Computed values

TmPdPtSn (F-43m) by DFT (PBE) → bulk modulus K 121 GPa
dipotassium disulfide (P-62m) by r2SCAN meta-GGA → bulk modulus K 20 GPa
Zr2Cu2Pb (P4/mbm) by r2SCAN meta-GGA → bulk modulus K 120 GPa
LaYAu2Si2 (P-6m2) by r2SCAN meta-GGA → bulk modulus K 99 GPa
Ag2BaHg2O4 (P4/nbm) by r2SCAN meta-GGA → bulk modulus K 58 GPa
VCoGe (Pnma), without spin polarization by r2SCAN meta-GGA → bulk modulus K 209 GPa
gamma-tin nitride by DFT (PBE) → bulk modulus K 160 GPa; vs lab value: bulk modulus = 158 GPa (powder, high-pressure X-ray diffraction in argon)
Ca2PbS3 (P-3m1) by r2SCAN meta-GGA → bulk modulus K 60 GPa